Computed values

| compound | space group | system | functional | remark | result | lab value |
|---|---|---|---|---|---|---|
| FeIrP | Amm2, orthorhombic | (001) in-plane biaxial strain of -2% | GGA-PBE | - | maximum distance from Ir to its first-shell neighbors 3.134 Å; out-of-plane strain normal to (001) 2.695 % | - |
| vacancy-ordered double perovskite rubidium hexachloroplatinate(IV) | - | same cell size and shape as Cs2PtCl6 | TASK | - | calculated minimum direct band gap 2.613 eV | - |
| In4GaAlP6 | Cm, monoclinic | - | r²SCAN | - | orientationally averaged effective hole mass (harmonic average) 0.221 mₑ | - |
| zirconium silicon sulfide (ZrSiS) | P4/nmm, tetragonal | (001) in-plane biaxial strain of +1% | DFT-LDA | - | a 3.527 Å; lattice constant c 7.922 Å; density 5.103 g cm⁻³; mean nearest-neighbor separation 2.587 Å; shortest S–neighbor distance in the first coordination shell 2.633 Å; maximum distance from S to its first-shell neighbors 2.761 Å | unstrained ZrSiS (tetragonal layered, P4/nmm): a = 3.544, c = 8.055 Å (powder XRD); unstrained ZrSiS (tetragonal, P4/nmm): density 4.96 g/cm³ (calculated from X-ray cell) |
| Li2VInO4 | P2/m | - | GGA-PBE | - | E_f -1.9 eV per atom | - |
| Ti6TaVC4 | Cm, monoclinic | - | GGA-PBE | - | V/N 13 A^3/atom | - |
| Co5Ag6Au | P3m1, trigonal | - | BLYP | doubtful: it includes the strain energy of another functional's geometry | E_f 0.3 eV per atom | - |
| AlH3 | R-3c | +2% uniaxial strain along [0001], other dimensions held | HSE06@PBE | - | calculated band gap 3.0 eV | unstrained AlH3 (R-3c): optical gap 3.72 eV (powder, UV-vis diffuse reflectance absorption edge) |
| CsRbPb2Br6 | P4/mmm, tetragonal | - | HSE06@PBE | - | calculated band gap 2.1 eV | - |
| TiSe | Pnma | +0.8% uniaxial strain along [100] | GGA-PBEsol | - | a 6.453 Å; unit cell dimension b 3.402 Å; lattice constant c 6.149 Å; density 6.241 g cm⁻³; mean nearest-neighbor separation 2.517 Å; shortest Se–neighbor distance in the first coordination shell 2.517 Å | TiSe (Pnma): a = 6.462, b = 3.494, c = 6.222 Å (diffraction, on the paper's own axes) |
| CuInW2O8 | P2, monoclinic | - | MACE-MPA-0 (machine-learned potential) | - | Hill shear modulus 38.44 GPa; Young's modulus (Voigt–Reuss–Hill average) 103.6 GPa; Poisson's ratio from the Hill-averaged bulk and shear moduli 0.348; longitudinal wave velocity of the polycrystalline aggregate 4.666 km/s; aggregate shear-wave velocity V_S 2.254 km/s; θ_D from the mean sound velocity 326.5 K | - |
| cesium tetrabromozincate (Cs2ZnBr4) | Pnma, orthorhombic | [010] axis strained by +1.5%, remaining dimensions unchanged | GGA-PBE | - | calculated band gap 3.8 eV | - |